With DFT (PBE), we obtain for Ge3Si11 [Imm2] a volume of 21.1 Å³ per atom.

Calculations on tetragonal Ti<sub>2</sub>Ru<sub>3</sub>RhAl<sub>2</sub> [P4/mmm] (-1% (001) biaxial strain) with DFT (r2SCAN) yield a volume of 13.8 Å³ per atom.

Calculations on tetragonal TiTaCoAl<sub>5</sub> [P4/mmm] with DFT-LDA yield a volume of 14.4 Å³ per atom.

With PBE+U, we obtain for monoclinic Na<sub>3</sub>CoNi<sub>4</sub>O<sub>8</sub> [C2/m] a volume of 9.9 Å³ per atom.

Calculations on HfWO4 [P4/mmm] (+3% biaxial strain in the (110) plane) with DFT (PBEsol) yield a volume of 10.5 Å³ per atom.

Calculations on trigonal NbWAl<sub>10</sub> [P312] (-0.75% (0001) biaxial strain) with DFT (PBE) yield a volume of 15.7 Å³ per atom.

Calculations on trigonal Ga<sub>3</sub>As<sub>2</sub>Sb [P3m1] with PET-MAD-S 1.6 (machine-learned potential) yield a volume of 24.8 Å³ per atom.

Calculations on Mg2ZrGeO6 [R3] with DFT-LDA yield a volume of 10.3 Å³ per atom.

Calculations on rhombohedral Ni<sub>3</sub>Cu<sub>3</sub>Sn<sub>2</sub> [R3m] (at a pressure of 20 GPa) with MACE-MPA-0 (machine-learned potential) yield a volume of 12.2 Å³ per atom.

In experiments on MnO2 (P42/mnm) at ambient pressure, the volume is 9.25 Å³/atom (diffraction). Calculations on tetragonal MnO<sub>2</sub> [P4<sub>2</sub>nm] (at a pressure of 12 GPa) with DFT (PBE) yield a volume of 9.0 Å³ per atom.

With PBE+D3(BJ), we obtain for orthorhombic InGa<sub>3</sub>P<sub>2</sub>As<sub>2</sub> [Amm2] a volume of 23.0 Å³ per atom.

Calculations on trigonal HfTi<sub>4</sub>Se<sub>10</sub> [P-3m1] (-3.6% (0001) biaxial strain) with optB88-vdW yield a volume of 22.0 Å³ per atom.